Relaxed structures from a DFT study of Cl on Si's site in MoSi2 (P6222)

They can include metastable forms and reference structures, such as a clean host or a free molecule. Learned potentials proposed many of the starting structures, and made any amorphous part.

A periodic cell (ClMo24Si47, charge -3), relaxed in DD-RSH-CAM:
72
Lattice="0 -7.9397 -6.5772 0 -7.9397 6.5772 -9.1679 0 -6.5772" pbc="T T T"
Si -8.023 -8.57 -10.968
Mo -8.009 -9.921 -8.802
Si -5.699 -8.581 -8.779
Si -8.048 -7.314 -8.737
Mo -5.688 -5.936 -8.725
Si -7.972 -4.609 -8.736
Si -6.919 -13.225 -6.562
Mo -4.597 -11.898 -6.57
Si -6.87 -10.609 -6.575
Si -9.158 -9.286 -6.556
Si -4.599 -9.24 -6.583
Mo -6.868 -7.956 -6.575
Mo -2.296 -7.913 -6.648
Si -9.153 -6.665 -6.561
Si -4.545 -6.641 -6.575
Si -6.864 -5.266 -6.569
Mo -9.16 -3.971 -6.557
Si -6.832 -2.666 -6.574
Si -9.133 -1.406 -6.568
Si -5.744 -15.198 -4.387
Si -5.757 -12.563 -4.374
Si -8.004 -11.263 -4.367
Si -3.434 -11.241 -4.386
Mo -5.724 -9.901 -4.372
Mo -1.161 -9.913 -4.403
Si -8.027 -8.59 -4.367
Si -3.432 -8.585 -4.407
Si -5.698 -7.276 -4.381
Mo -7.989 -5.959 -4.413
Mo -3.402 -5.945 -4.378
Si -5.739 -4.603 -4.374
Si -1.124 -4.638 -4.379
Si -7.981 -3.329 -4.373
Si -3.398 -3.318 -4.374
Mo -5.71 -1.99 -4.361
Mo -8.004 -13.867 -4.194
Si -1.129 -7.292 -4.237
Mo -1.183 -13.84 -2.344
Si -3.465 -15.202 -2.232
Si -3.428 -12.545 -2.205
Si -1.17 -11.253 -2.205
Si -5.745 -11.243 -2.19
Mo -8.039 -9.947 -2.189
Mo -3.434 -9.909 -2.2
Si -5.692 -8.592 -2.197
Si -8.042 -7.285 -2.203
Si -3.448 -7.281 -2.178
Mo -5.697 -5.939 -2.207
Si -8.043 -4.659 -2.168
Si -3.425 -4.616 -2.183
Si -5.764 -3.324 -2.184
Si -1.164 -3.324 -2.189
Mo -3.447 -1.984 -2.178
Si -1.12 -8.624 -2.146
Mo -1.178 -5.947 -2.12
Si -2.276 -13.159 -0.026
Mo -4.568 -11.888 0.026
Mo -0.005 -11.802 0.003
Si -2.276 -10.58 0
Si -4.588 -9.229 0.004
Mo -6.743 -7.998 -0.042
Mo -2.277 -7.961 0.021
Si -4.585 -6.642 0.004
Si -2.306 -5.252 0.012
Si -2.289 -2.659 -0.01
Cl -0.183 -14.816 0.094
Mo -1.158 -9.907 2.232
Si -3.459 -8.587 2.198
Si -1.119 -7.3 2.185
Mo -3.473 -5.924 2.158
Si -1.196 -4.605 2.177
Si -1.093 -8.581 4.389

A periodic cell (ClMo24Si47, charge -2, net moment 1 μB), relaxed in DD-RSH-CAM:
72
Lattice="0 -7.9397 -6.5772 0 -7.9397 6.5772 -9.1679 0 -6.5772" pbc="T T T"
Si -8.032 -8.58 -10.944
Mo -8.014 -9.918 -8.798
Si -5.697 -8.584 -8.77
Si -8.05 -7.308 -8.736
Mo -5.685 -5.936 -8.726
Si -7.967 -4.608 -8.735
Si -6.914 -13.197 -6.552
Mo -4.6 -11.897 -6.576
Si -6.868 -10.6 -6.575
Si -9.166 -9.285 -6.565
Si -4.586 -9.232 -6.582
Mo -6.865 -7.951 -6.578
Mo -2.258 -7.911 -6.619
Si -9.157 -6.665 -6.567
Si -4.536 -6.636 -6.572
Si -6.862 -5.267 -6.574
Mo -9.162 -3.975 -6.561
Si -6.842 -2.669 -6.564
Si -9.156 -1.441 -6.57
Si -5.738 -15.202 -4.363
Si -5.751 -12.555 -4.368
Si -8.005 -11.258 -4.365
Si -3.437 -11.239 -4.384
Mo -5.719 -9.899 -4.377
Mo -1.163 -9.915 -4.396
Si -8.023 -8.603 -4.391
Si -3.434 -8.583 -4.397
Si -5.7 -7.275 -4.385
Mo -7.994 -5.951 -4.427
Mo -3.409 -5.944 -4.371
Si -5.735 -4.606 -4.378
Si -1.119 -4.65 -4.386
Si -7.988 -3.333 -4.368
Si -3.399 -3.314 -4.375
Mo -5.717 -1.984 -4.369
Mo -7.999 -13.853 -4.201
Si -1.13 -7.285 -4.244
Mo -1.185 -13.845 -2.346
Si -8.045 -7.281 -2.276
Si -3.45 -15.199 -2.222
Si -3.424 -12.547 -2.198
Si -1.173 -11.257 -2.199
Si -5.739 -11.239 -2.186
Mo -8.018 -9.932 -2.178
Mo -3.445 -9.907 -2.192
Si -5.708 -8.586 -2.185
Si -3.459 -7.279 -2.177
Mo -5.726 -5.943 -2.205
Si -8.044 -4.66 -2.167
Si -3.422 -4.611 -2.181
Si -5.772 -3.322 -2.184
Si -1.17 -3.331 -2.191
Mo -3.441 -1.98 -2.18
Si -1.127 -8.617 -2.15
Mo -1.18 -5.948 -2.125
Cl -0.045 -14.872 0.047
Si -2.259 -13.173 -0.025
Mo -4.562 -11.89 0.025
Mo -0.002 -11.813 0.003
Si -2.277 -10.586 0.003
Si -4.589 -9.226 0.01
Mo -6.827 -7.961 -0.006
Mo -2.286 -7.959 0.021
Si -4.602 -6.641 0.002
Si -2.312 -5.26 0.012
Si -2.292 -2.668 -0.006
Mo -1.152 -9.908 2.233
Si -3.461 -8.584 2.2
Si -1.123 -7.298 2.179
Mo -3.477 -5.928 2.159
Si -1.2 -4.604 2.175
Si -1.097 -8.581 4.378

A periodic cell (ClMo24Si47, charge -1, net moment 2 μB), relaxed in DD-RSH-CAM:
72
Lattice="0 -7.9397 -6.5772 0 -7.9397 6.5772 -9.1679 0 -6.5772" pbc="T T T"
Si -8.043 -8.561 -10.987
Mo -8.017 -9.911 -8.813
Si -5.709 -8.591 -8.776
Si -8.051 -7.306 -8.755
Si -7.977 -4.618 -8.752
Mo -5.697 -5.946 -8.74
Si -6.915 -13.206 -6.563
Mo -4.595 -11.909 -6.572
Mo -9.166 -11.803 -6.576
Si -6.872 -10.604 -6.583
Si -4.599 -9.242 -6.584
Mo -6.872 -7.95 -6.579
Mo -2.28 -7.926 -6.621
Si -9.16 -6.664 -6.572
Si -4.558 -6.641 -6.576
Si -6.875 -5.269 -6.58
Mo -9.165 -3.974 -6.568
Si -6.849 -2.666 -6.579
Si -9.159 -1.427 -6.574
Si -5.735 -15.212 -4.373
Si -5.752 -12.561 -4.376
Si -8.004 -11.262 -4.375
Si -3.43 -11.245 -4.387
Mo -5.719 -9.906 -4.38
Mo -1.164 -9.925 -4.402
Si -8.035 -8.613 -4.409
Si -3.436 -8.59 -4.398
Si -5.705 -7.284 -4.391
Mo -8.008 -5.954 -4.417
Mo -3.419 -5.948 -4.385
Si -1.124 -4.657 -4.393
Si -5.744 -4.605 -4.384
Si -7.99 -3.322 -4.384
Si -3.41 -3.317 -4.381
Mo -5.719 -1.986 -4.378
Si -1.137 -7.282 -4.27
Mo -8.001 -13.861 -4.248
Mo -1.17 -13.897 -2.261
Si -7.999 -7.32 -2.296
Si -3.473 -15.224 -2.215
Si -3.422 -12.557 -2.202
Si -5.747 -11.25 -2.194
Si -1.174 -11.25 -2.196
Mo -8.024 -9.935 -2.194
Mo -3.441 -9.917 -2.194
Si -5.692 -8.594 -2.196
Si -1.128 -8.611 -2.168
Si -3.458 -7.283 -2.183
Mo -5.724 -5.945 -2.21
Si -8.022 -4.63 -2.182
Si -3.424 -4.623 -2.185
Si -5.764 -3.32 -2.192
Si -1.176 -3.339 -2.199
Mo -3.445 -1.991 -2.182
Mo -1.173 -5.95 -2.14
Cl -0.162 -14.752 -0.1
Si -2.311 -13.142 -0.008
Mo -4.578 -11.892 0.014
Si -2.284 -10.58 0.001
Si -0.002 -9.282 0
Si -4.6 -9.224 0.003
Mo -6.82 -7.965 -0.024
Mo -2.286 -7.955 0.013
Si -4.592 -6.638 0.004
Si -2.308 -5.264 0.01
Si -2.293 -2.675 -0.008
Mo -1.162 -9.913 2.22
Si -3.459 -8.592 2.194
Si -1.134 -7.296 2.186
Mo -3.452 -5.939 2.175
Si -1.173 -4.62 2.191
Si -1.117 -8.62 4.362

A periodic cell (ClMo24Si47, charge -1), relaxed in DD-RSH-CAM with forces of up to 0.13 eV/Å left:
72
Lattice="0 -7.9397 -6.5772 0 -7.9397 6.5772 -9.1679 0 -6.5772" pbc="T T T"
Si -8.055 -8.544 -11.019
Mo -8.014 -9.907 -8.81
Si -5.721 -8.595 -8.782
Si -8.052 -7.302 -8.759
Si -7.985 -4.616 -8.757
Mo -5.706 -5.954 -8.745
Si -6.912 -13.242 -6.561
Mo -4.593 -11.917 -6.564
Si -6.873 -10.607 -6.584
Si -9.166 -9.272 -6.582
Si -4.61 -9.253 -6.584
Mo -2.298 -7.964 -6.631
Mo -6.873 -7.946 -6.571
Si -9.158 -6.663 -6.566
Si -4.571 -6.651 -6.574
Si -6.881 -5.268 -6.577
Mo -9.162 -3.967 -6.563
Mo -4.59 -3.946 -6.56
Si -6.846 -2.662 -6.586
Si -9.15 -1.393 -6.586
Si -5.74 -15.214 -4.382
Si -5.75 -12.565 -4.376
Si -8.001 -11.263 -4.381
Si -3.427 -11.255 -4.386
Mo -5.718 -9.919 -4.383
Mo -1.153 -9.926 -4.398
Si -8.044 -8.604 -4.396
Si -3.432 -8.599 -4.4
Si -5.698 -7.291 -4.384
Mo -8.016 -5.957 -4.395
Mo -3.407 -5.953 -4.403
Si -1.122 -4.661 -4.388
Si -5.746 -4.603 -4.386
Si -7.99 -3.303 -4.389
Si -3.412 -3.321 -4.381
Mo -5.719 -1.983 -4.375
Mo -8.009 -13.856 -4.26
Si -1.141 -7.278 -4.271
Si -7.959 -7.326 -2.255
Si -3.495 -15.247 -2.207
Mo -1.163 -13.906 -2.186
Si -3.433 -12.558 -2.199
Si -5.751 -11.256 -2.194
Si -1.165 -11.239 -2.199
Mo -8.04 -9.947 -2.208
Mo -3.433 -9.927 -2.198
Si -5.674 -8.608 -2.195
Si -1.124 -8.607 -2.172
Si -3.45 -7.285 -2.181
Mo -5.704 -5.941 -2.224
Si -7.989 -4.61 -2.182
Si -3.424 -4.631 -2.19
Si -5.749 -3.318 -2.192
Si -1.169 -3.339 -2.201
Mo -3.451 -1.999 -2.187
Mo -1.171 -5.949 -2.137
Cl -0.292 -14.657 -0.145
Si -2.339 -13.113 0.002
Mo -0.005 -11.804 -0.011
Si -2.289 -10.566 -0.001
Si -4.6 -9.227 0.002
Mo -6.772 -7.976 -0.043
Mo -2.283 -7.95 0.013
Si -4.576 -6.632 0.008
Si -2.304 -5.266 0.01
Si -2.294 -2.668 -0.006
Mo -1.157 -9.919 2.204
Si -3.455 -8.597 2.189
Si -1.133 -7.29 2.207
Mo -3.423 -5.944 2.202
Si -1.145 -4.617 2.186
Si -1.125 -8.652 4.37

A periodic cell (ClMo24Si47, charge -3, net moment 2 μB), relaxed in DD-RSH-CAM:
72
Lattice="0 -7.9397 -6.5772 0 -7.9397 6.5772 -9.1679 0 -6.5772" pbc="T T T"
Si -8.029 -8.579 -10.958
Mo -8.01 -9.918 -8.802
Si -5.693 -8.585 -8.774
Si -8.052 -7.311 -8.745
Mo -5.689 -5.936 -8.737
Si -7.977 -4.609 -8.744
Cl -9.13 -14.838 -6.58
Si -6.908 -13.187 -6.558
Mo -4.597 -11.896 -6.583
Si -6.869 -10.597 -6.583
Si -4.577 -9.231 -6.586
Mo -6.871 -7.952 -6.586
Si -9.163 -6.665 -6.578
Si -4.548 -6.64 -6.579
Si -6.866 -5.266 -6.587
Si -6.85 -2.668 -6.575
Mo -2.33 -7.955 -6.539
Si -5.745 -15.203 -4.374
Si -5.755 -12.557 -4.373
Si -8.011 -11.259 -4.372
Si -3.44 -11.245 -4.393
Mo -5.736 -9.903 -4.382
Mo -1.144 -9.93 -4.392
Si -8.033 -8.611 -4.406
Si -3.454 -8.591 -4.387
Si -5.713 -7.28 -4.394
Mo -7.987 -5.955 -4.446
Mo -3.44 -5.941 -4.371
Si -1.127 -4.655 -4.394
Si -5.734 -4.611 -4.387
Si -7.994 -3.333 -4.377
Si -3.406 -3.318 -4.384
Mo -5.719 -1.987 -4.377
Si -1.13 -7.29 -4.285
Mo -8.004 -13.85 -4.206
Mo -1.181 -13.845 -2.375
Si -8.055 -7.293 -2.301
Si -3.431 -15.193 -2.2
Si -3.418 -12.555 -2.205
Si -1.176 -11.26 -2.205
Si -5.745 -11.241 -2.194
Mo -8.032 -9.933 -2.188
Mo -3.451 -9.91 -2.203
Si -5.713 -8.591 -2.188
Si -1.127 -8.611 -2.172
Si -3.467 -7.284 -2.185
Mo -5.737 -5.947 -2.208
Si -8.039 -4.658 -2.182
Si -3.427 -4.613 -2.189
Si -5.778 -3.323 -2.195
Si -1.177 -3.329 -2.199
Mo -3.446 -1.989 -2.201
Mo -1.187 -5.955 -2.138
Si -2.265 -13.195 -0.027
Mo -4.57 -11.891 0.009
Mo -0.005 -11.814 -0.004
Si -2.283 -10.595 -0.007
Si -0.005 -9.288 -0.003
Si -4.589 -9.237 0.003
Mo -6.825 -7.975 -0.022
Mo -2.289 -7.964 0.01
Si -4.605 -6.648 -0.005
Si -2.317 -5.262 0.002
Mo -0.001 -3.979 0.005
Si -2.301 -2.664 -0.008
Si -0.008 -1.428 -0.002
Mo -3.484 -5.933 2.149
Mo -1.159 -9.91 2.218
Si -3.469 -8.579 2.198
Si -1.125 -7.306 2.168
Si -1.198 -4.602 2.166
Si -1.127 -8.579 4.387

A periodic cell (ClMo24Si47, charge -3), relaxed in DD-RSH-CAM with forces of up to 0.31 eV/Å left:
72
Lattice="0 -7.9397 -6.5772 0 -7.9397 6.5772 -9.1679 0 -6.5772" pbc="T T T"
Si -8.022 -8.573 -10.97
Mo -8.02 -9.923 -8.808
Si -5.71 -8.586 -8.789
Si -8.056 -7.311 -8.742
Mo -5.701 -5.94 -8.737
Si -7.976 -4.605 -8.742
Mo -2.316 -7.915 -6.665
Si -6.93 -13.24 -6.568
Mo -4.602 -11.899 -6.572
Si -6.875 -10.615 -6.583
Si -9.163 -9.287 -6.564
Si -4.608 -9.242 -6.593
Mo -6.872 -7.956 -6.58
Si -9.158 -6.667 -6.568
Si -4.551 -6.641 -6.585
Si -6.868 -5.268 -6.578
Mo -9.164 -3.974 -6.563
Si -6.83 -2.667 -6.582
Si -9.129 -1.405 -6.569
Si -5.746 -15.198 -4.4
Si -5.764 -12.563 -4.386
Si -8.01 -11.261 -4.37
Si -3.44 -11.243 -4.395
Mo -5.73 -9.904 -4.379
Mo -1.168 -9.906 -4.421
Si -8.032 -8.588 -4.374
Si -3.434 -8.585 -4.414
Si -5.699 -7.279 -4.389
Mo -7.992 -5.958 -4.425
Mo -3.398 -5.953 -4.386
Si -1.126 -4.651 -4.391
Si -5.742 -4.604 -4.383
Si -7.981 -3.331 -4.383
Si -3.401 -3.323 -4.384
Mo -5.713 -1.994 -4.373
Mo -8.016 -13.858 -4.203
Si -1.137 -7.277 -4.239
Mo -1.185 -13.832 -2.359
Si -3.483 -15.209 -2.241
Si -3.431 -12.544 -2.212
Si -1.171 -11.253 -2.216
Si -5.747 -11.246 -2.199
Mo -8.043 -9.934 -2.188
Mo -3.435 -9.91 -2.209
Si -5.694 -8.595 -2.207
Si -1.125 -8.622 -2.155
Si -8.047 -7.276 -2.21
Si -3.45 -7.282 -2.182
Mo -5.7 -5.941 -2.218
Si -8.049 -4.665 -2.173
Si -3.433 -4.62 -2.191
Si -5.764 -3.326 -2.191
Si -1.172 -3.328 -2.198
Mo -3.458 -1.992 -2.189
Mo -1.183 -5.947 -2.12
Mo -6.733 -7.998 -0.052
Si -2.273 -13.17 -0.04
Mo -4.569 -11.893 0.016
Mo -0.006 -11.813 0
Si -2.279 -10.585 -0.009
Si -4.584 -9.225 -0.004
Mo -2.28 -7.96 0.017
Si -4.59 -6.637 -0.002
Si -2.313 -5.253 0.004
Si -2.294 -2.662 -0.025
Cl -0.196 -14.898 0.08
Mo -1.159 -9.912 2.22
Si -3.459 -8.593 2.191
Si -1.122 -7.301 2.176
Mo -3.472 -5.932 2.156
Si -1.2 -4.605 2.165
Si -1.103 -8.584 4.377
